Crystal, Space group, System, Functional, Remark, "Calculated direct gap E_g,dir [eV]", lab value
(010) Sr3As4 surface, No. 43, 13.3 Å film, HSE06@PBE, -, 1.291, -
NaBeAs, P63/mmc, -, HSEsol, -, 2.172, -
(001) TiGe2O6 surface, No. 15, 5.2 Å film, DFT-HSE06, -, 4.603, -
CsO, No. 71, -, optB86b-vdW, -, 1.714, -
ZrGeO4, -, "(001)-cut slab, about 10 Å thick, with S for the outermost O", PBE0@PBE, -, 3.534, -
ordered In0.5Ga0.5S0.5Se0.5, No. 160, -, PBE0, -, 2.105, -
SnP2S6, No. 146, -, DFT (LDA), -, 1.201, -
(001) ordered Hf0.5Ti0.5O2 surface, No. 13, 7.6 Å film, PBEsol0, -, 4.796, -
LiGaS2, No. 160, -, HSE06@PBE, -, 2.464, "LiGaS2 (Pna21): band gap 3.93 eV (300 K, optical absorption)"
Tl3AsSe2S, Cm, -, DFT-PBEsol, -, 0.274, -
(010) TiGeO4 surface, No. 65, 9.6 Å film, DFT-PBEsol, -, 0.741, -
InTe, No. 187, "ultrathin sheet, 2 layers", PBE+D3(BJ), -, 1.098, "InTe (P63/mmc): band gap 1.8 eV (film, 2 layers, scanning tunnelling spectroscopy)"
ilmenite-type MgGeO3, -, -, HSE06@PBE, -, 6.134, "MgGeO3 (Pbca): optical gap 5.68 eV (polycrystal, 295 K, diffuse reflectance)"
brookite TiO2, Pbca, "(010) surface, 9.3 Å film", DFT-HSE06, -, 4.210, "bulk TiO2 (brookite, Pbca): band gap 3.2 eV"
(110) YScN2 surface, No. 123, 9.4 Å film, DFT-PBE, doubtful: the gap is so narrow that the bands may be crossed or inverted, 0.064, -
alpha-Bi2Se3, -, "ultrathin sheet, 2 layers", PBE+D3, -, 0.582, "Bi2Se3 (tetradymite-type layered, R-3m): optical gap 0.52 eV (few layers, film, 6 layers, optical absorption)"